Computed values

altaite (PbTe), (001) surface plane, 16.4-Å-thick slab by HSE06@PBE -> EA 3.63 eV; vs observed: PbTe (Fm-3m): electron affinity 4.6 eV (photoemission)
Cd3In2SnO8 (space group Cm, No. 8) by DFT-LDA -> density 6.971 g/cc, average nearest-neighbor distance 2.103 Å, a-axis length 18.20 Å, length of lattice vector b 3.416 Å, unit cell dimension c 6.273 Å, angle β between the conventional lattice vectors a and c 96.50 °
BN (space group P-6m2, No. 187) by HSEsol -> calculated energy gap 5.59 eV; vs observed: optical gap 6.04 eV (deep-UV cryogenic micro-photoluminescence of the exciton)
SD-Li2PNO2, Ge dopant on a P site, 1 out of 6 by PW91 -> total spin magnetic moment of the cell 1 μB, largest atomic spin magnetic moment 0.222 μB
BiCuSeO (space group P4/nmm, No. 129), (100) surface plane, 7.8-Å-thick slab by r²SCAN -> IP 4.33 eV
InGa4As5 (space group I-4, No. 82) by GGA-PBEsol -> a-axis length 9.112 Å, unit cell dimension c 5.768 Å, density 5.328 g/cc, average nearest-neighbor distance 2.480 Å, minimum distance between any two atoms 2.464 Å
B2 ScRu (space group Pm-3m, No. 221), (110) surface plane, 4.5-Å-thick slab by GGA-PBE -> DOS near EF (about ±0.2 eV) 1.647 states/eV per atom
SiO2 (space group C2, No. 5), B dopant on a Si site (site 1 of 3), 1 out of 8 by WC -> total spin magnetic moment of the cell 1 μB, largest atomic spin magnetic moment 0.377 μB
AgP2BiSe6, neutral P on the Se site (3-fold site) in a sheet, supercell size: 30 atoms by HSE (remark: doubtful) -> IP 6.25 eV
RhPt2 (space group P-3m1), Pd substituting for Rh, under +1.5% of biaxial strain in the (0001) plane ({111} on the underlying cubic axes), 1 in 9 by SevenNet-l3i5 (machine-learned potential) -> substitution energy 0.00 eV
BiIr2NbS8 (space group Pmn2_1, No. 31), nanosheet, 2L by r2SCAN+D3(BJ) (remark: doubtful) -> EA 5.66 eV
TiNbAlC (space group P-3m1, No. 164), (10-10) surface plane, 5.3-Å-thick slab by PET-OMat-S (machine-learned potential) -> γ_surf 2.42 J/m²
Sr2HfZrO6 (space group P4/mbm, No. 127) by MACE-MPA-0 (machine-learned potential) -> ΔHf -3.47 eV atom⁻¹
vacancy-ordered double perovskite Cs2SnBr6, neutral Sn-site vacancy, 36-atom supercell, referenced to the pure elements by PET-OMat-S (machine-learned potential) -> E_f 6.40 eV
CdZnSe2 (space group R3m, No. 160), (11-20) surface plane, 6.2-Å-thick slab by GGA-PBEsol -> IP 5.65 eV
ZrNiAl (space group P-62m), Ga substituting for Al, 11.1% Ga by GGA-PBE -> a-axis length 6.909 Å, unit cell dimension c 3.498 Å, mean distance between the dopant and its 12 nearest neighbours 2.849 Å, relative change in volume per atom -0.144 %
HfZrSe4 (space group I-4m2, No. 119), (100) surface plane, 5.3-Å-thick slab by GGA-PBE -> EA 4.97 eV
YSc5N6 (space group P-3m1, No. 164), neutral H in an interstitial position, supercell size: 36 atoms by DFT-LDA -> largest displacement of a host atom 0.128 Å
TiAl2 (space group Cmmm), (100) surface, 7.9 Å film by GGA-PBE -> DOS near EF (about ±0.2 eV) 0.777 states/eV per atom
In4AlGa3O12 (space group R3, No. 146) by GGA-PBE -> V/N 11.5 Å3/atom
Hf2TiS6 (space group C2/m) by PBE+D3(BJ) -> a-axis length 12.92 Å, length of lattice vector b 3.531 Å, unit cell dimension c 8.346 Å, density 5.391 g/cc, average nearest-neighbor distance 2.472 Å, angle β between the conventional lattice vectors a and c 104.8 °
HfTi2Fe (space group P4/mmm, No. 123), (110) surface plane, 6.3-Å-thick slab by GGA-PBE (remark: doubtful: it includes the strain energy of another functional's geometry) -> γ_surf 1.76 J/m²
Ni6Sn2BiSb (space group Pmm2, No. 25) by SevenNet-l3i5 (machine-learned potential) -> V/N 16.3 Å3/atom
1T-SnSSe by HSE06@PBE -> calculated minimum direct band gap 1.999 eV
GeSi3 (space group Pmn2_1, No. 31), neutral Si interstitial, biaxially strained by +1.5% in the (001) plane, supercell of 32 atoms, silicon-rich by GGA-PBEsol -> E_f 3.20 eV
Al8GeP7 (space group Cm, No. 8), near configuration by r²SCAN (remark: doubtful: it includes the strain energy of another functional's geometry) -> defect pairing energy (negative when pairing is favourable) -0.809 eV
La4Mn2FeCoSn4 (space group I-42m, No. 121) by GGA-PBE -> density 6.864 g/cc, average nearest-neighbor distance 2.862 Å, a-axis length 6.535 Å, unit cell dimension c 14.22 Å, average distance d_avg from Co to the 4 nearest atoms 2.734 Å, average distance d_avg from Fe to the 4 nearest atoms 2.730 Å
ZnPS3 (space group C2/m), sheet, 1 layer by r2SCAN+D3(BJ) -> cleaving energy 0.30 J/m²
CdCl2, sheet by GGA-PBEsol -> EA 3.94 eV
Hf2PS2Cl, nanosheet by HSE (remark: doubtful) -> EA 4.91 eV
Sn2Sb2Te5 (space group Cm, No. 8) by PET-MAD-S 1.6 (machine-learned potential) -> V/N 34.0 Å3/atom
wurtzite SiGe (space group P63mc), (10-10) surface, 10.3 Å film, hydrogen-capped by GGA-PBE -> calculated minimum direct band gap 0.854 eV